Simulation summary

CuHgSI (010) surface (Pna21, orthorhombic), film thickness 8.3 Å; PBEsol; ionization energy: 5.2 eV
Nb2Mo2S7Se (P3m1, trigonal), Br incorporated on the S sublattice (site 1 of 7), 1-in-21 replacement; LDA (remark: doubtful: it includes the strain energy of another functional's geometry); substitution energy: -0.5 eV
ZrRhAs (Pnma, orthorhombic); PET-OMAD-S (machine-learned potential); shear modulus (Hill average): 81.02 GPa; Young's modulus (Hill average): 211.2 GPa; Poisson's ratio (Hill average): 0.303
Rh2Pt4In3Sn5 (Pm, monoclinic); HSE06; computed band gap: 0.0 eV
GdAlO3 perovskite (100) surface (Pnma, orthorhombic), film thickness 8.0 Å; r²SCAN; ionization energy: 6.4 eV
Zn6SeTe5 (Pmm2), Al substituting for Zn (site 1 of 4), 1 in 12; r²SCAN; lattice constant a: 4.295 Å; lattice constant b: 12.95 Å; lattice constant c: 6.039 Å; mean distance from the doped site to its 4 nearest neighbours: 2.622 Å; change in volume per atom: 1.645 %
Ba3NiO4 (R-3c, rhombohedral); PBEsol+DMFT; largest lasting moment of a d shell in the paramagnet: 1.880 μB; largest instantaneous moment of a d shell: 1.925 μB
Al5As2Sb3 (R3m); HSE06; formation energy: -0.4 eV/atom
tetragonal Ag2CdI4 (I-42m, tetragonal), neutral vacancy on the I sublattice, 35-atom host supercell, chemical potentials taken from the elemental phases; HSE06 (remark: doubtful: it includes the strain energy of another functional's geometry); formation energy: 3.1 eV
BaAg2GeS4 (I222, orthorhombic); vdW-DF-cx; computed widest gap near the Fermi level: 0.624 eV; computed gap between filled and empty levels: 0.624 eV; vs experimental value: BaAg2GeS4 (I-42m): band gap 2.02 eV (powder, UV-Vis-NIR diffuse reflectance)
LaPdZnGe2 (I-4m2), neutral Ge vacancy, 25-atom cell, from the pure elements; r²SCAN; formation energy: 1.7 eV
In2Al5P4As3 (R3m), neutral As vacancy (site 3 of 3), 42-atom cell; HSE06 (remark: doubtful); net spin moment of the cell: 1 μB
In2AlAs2Sb (Cm, monoclinic); HSE06; computed widest gap near the Fermi level: 0.665 eV; computed gap between filled and empty levels: 0.665 eV
α-cristobalite GeO2 (P41212), Ag substituting for Ge, 1 in 8; TM (remark: doubtful: it includes the strain energy of another functional's geometry); substitution energy: 7.7 eV
In3Al2P3Sb2 (Cm), neutral P vacancy (next to 1 Al and 3 In), 30-atom cell, from the pure elements; r²SCAN; formation energy: 3.2 eV
epsilon-Fe3Ge, Li incorporated on the Ge sublattice, 1-in-6 replacement; r²SCAN; density of states within about 0.4 eV of the Fermi level: 0.568 states/eV per atom; spin polarisation near the Fermi level: -31.53 %; net spin moment of the cell: 46.02 μB; largest spin moment on one atom: 2.719 μB
Hg2Zn2S3Se (Cm); PBEsol; mean electron effective mass: 0.06 m_e
Zn2In3 (P63/mmc), neutral Zn vacancy, 30-atom cell, Zn-rich; r²SCAN (remark: doubtful); formation energy: 0.4 eV
InGa3Se3S, Zn incorporated on the Ga sublattice (next to 1 In, 1 S and 2 Se) in a sheet, 1-in-12 replacement; optPBE-vdW; net spin moment of the cell: 1 μB; largest spin moment on one atom: 0.156 μB
ordered Mg0.5Cd0.5S (100) surface (Pna21, orthorhombic), film thickness 10.6 Å; PBEsol; ionization energy: 6.2 eV
Y3Ru3Zn8 (C2/m, monoclinic), neutral Ru self-interstitial, 28-atom host supercell, chemical potentials taken from the elemental phases; PBEsol; formation energy: 1.0 eV
ordered PdGe0.5Si0.5 (P21, monoclinic); LDA (remark: doubtful: it includes the strain energy of another functional's geometry); formation energy: -0.4 eV/atom
Nb2Te3 (P21/m, monoclinic); r²SCAN; shortest distance between two atoms: 2.703 Å
La2GaAl2Ge (11-20) surface (P-6m2, hexagonal), film thickness 8.6 Å; HSE06; computed band gap: 0.0 eV